Computed values

formula & space group & system & method & remark & result & experiment \\
\hline
rutile TiO$_2$ (001) & - & 7.4 Å thick film & PBE+U & - & EA 3.47 eV & TiO2 (rutile, P42/mnm): electron affinity 4 eV \\
polar orthorhombic HfO$_2$ & Pca2$_1$ & - & GGA-PBEsol & - & cell volume per atom 11.0 Å^3/atom & HfO2 (P21/c): volume 11.53 Å³/atom (diffraction) \\
AgP$_2$ (001) & P2$_1$/c & 7.1 Å thick film & GGA-PBEsol & - & mean nearest-neighbour (NN) spacing 2.244 Å; film thickness (nucleus to nucleus) 5.965 Å; shortest nearest-neighbor distance 2.104 Å & - \\
NiPdCo & P3m1 & - & r²SCAN & - & density of electronic states g(E) within roughly 0.2 eV on either side of the Fermi level 1.019 states/eV per atom; average band velocity magnitude at E$_F$ 3.479 10⁵ m/s; electron spin polarization in an energy window around E$_F$ -71.77 %; maximum atom-resolved spin moment 2.089 Bohr magnetons & - \\
InSc$_2$YN$_4$ (100) & I$\bar{4}$m2 & 4.7 Å thick film & GGA-PBE & - & theoretical band gap 0.89 eV & - \\
MoTiTe$_4$ & P$\bar{6}$m2 & neutral O$_\text{i}$ defect, 24 atoms per supercell & rev-vdW-DF2 & - & density of electronic states g(E) within roughly 0.4 eV on either side of the Fermi level 0.518 states/eV per atom & - \\
NbVTaN$_3$ & P3 & - & GGA-PBEsol & - & calculated density 9.574 g/cm^3; mean nearest-neighbour (NN) spacing 2.015 Å; a-axis lattice constant 5.092 Å; c-axis lattice parameter 5.666 Å; average distance from Ta to its 3 nearest neighbors 2.059 Å; average distance from V to its 3 nearest neighbors 2.002 Å & - \\
Ga3Al2Sb5 & Imm2 & - & GGA-PBEsol & - & theoretical E$_g$ (direct) 0.496 eV & Al0.4Ga0.6Sb (alloy, F-43m): band gap 1.16 eV (300 K, cast ingot, p-type 8.6e17 to 2.8e18 cm-3, optical) \\
rock-salt RbF & Fm-3m & (001) surface, 17.2 Å film & HSE06@PBE & - & EA 0.67 eV & - \\
gamma-CuTi (100) & P4/nmm & 9.4 Å thick film & GGA-PBE & - & surface energy σ 2.00 J m⁻² & - \\
Au$_4$V (110) & I4/m & 4.6 Å thick film & rSCAN & - & density of electronic states g(E) within roughly 0.2 eV on either side of the Fermi level 0.476 states/eV per atom; electron spin polarization in an energy window around E$_F$ 33.16 %; maximum atom-resolved spin moment 2.279 Bohr magnetons & - \\
VNbTa$_2$C$_2$ & P3m1 & - & GGA-PBE & - & a-axis lattice constant 3.080 Å; c-axis lattice parameter 19.42 Å & - \\
BaSr3Al2Nb2O12 & I4mm & - & rSCAN & doubtful & harmonic average of the effective mass of holes over crystal directions 1.426 mₑ & - \\
MnNiSeTe & P3m1 & - & PET-OMat-S (machine-learned potential) & - & elastic constant C$_{44}$ 19.47 GPa & - \\
Ti$_3$CN$_2$ & P$\bar{3}$m1 & - & SevenNet-0 (machine-learned potential) & - & formation energy -1.52 eV atom⁻¹ & - \\
InAgY & I4mm & - & PET-OMat-S (machine-learned potential) & - & shear modulus (VRH average) 22.19 GPa; Hill-averaged Young's modulus 59.24 GPa; elastic constant C$_{11}$ 72.54 GPa; elastic constant C$_{12}$ 48.65 GPa; elastic constant C$_{13}$ 53.74 GPa; elastic constant C$_{33}$ 85.45 GPa & - \\
TiZrGe$_2$Si$_2$ & C2 & - & PET-OMAD-S (machine-learned potential) & - & shear modulus (VRH average) 83.35 GPa; Hill-averaged Young's modulus 203.2 GPa & - \\
InAlSc$_4$N$_6$ (010) & Cmmm & 6.7 Å thick film & PET-MAD-S 1.6+D3(BJ) (machine-learned potential) & - & surface energy σ 1.49 J m⁻² & - \\
MnCr2O4 & Fd-3m & neutral Cr-on-Mn antisite, 28-atom cell & r²SCAN & - & net spin magnetization integrated over the cell 5 Bohr magnetons; maximum atom-resolved spin moment 4.396 Bohr magnetons & - \\
Zn$_5$S$_4$Se & I$\bar{4}$ & Hg$_\text{Zn}$ defect (next to 4 S), 1/15 substitution & HSE06@PBE & - & theoretical maximum gap around the Fermi energy 2.625 eV; theoretical HOMO-LUMO gap 2.625 eV & - \\
rock salt BiY (001) & - & 12.7 Å thick film & GGA-PBE & - & mean nearest-neighbour (NN) spacing 3.121 Å; film thickness (nucleus to nucleus) 9.833 Å; shortest nearest-neighbor distance 3.068 Å & - \\
In$_2$S$_2$Se (100) & C2 & 14.8 Å thick film & PET-OMat-S (machine-learned potential) & - & surface energy σ 0.23 J m⁻² & - \\
B$_2$NP (11$\bar{2}$0) & R3m & 8.7 Å thick film & optB88-vdW & - & EA 4.59 eV & - \\
SnMg$_3$ & - & (0001) thin film, thickness ≈ 13 Å, Zn substituted for the outermost Mg & PW91 & - & density of electronic states g(E) within roughly 0.2 eV on either side of the Fermi level 0.363 states/eV per atom & - \\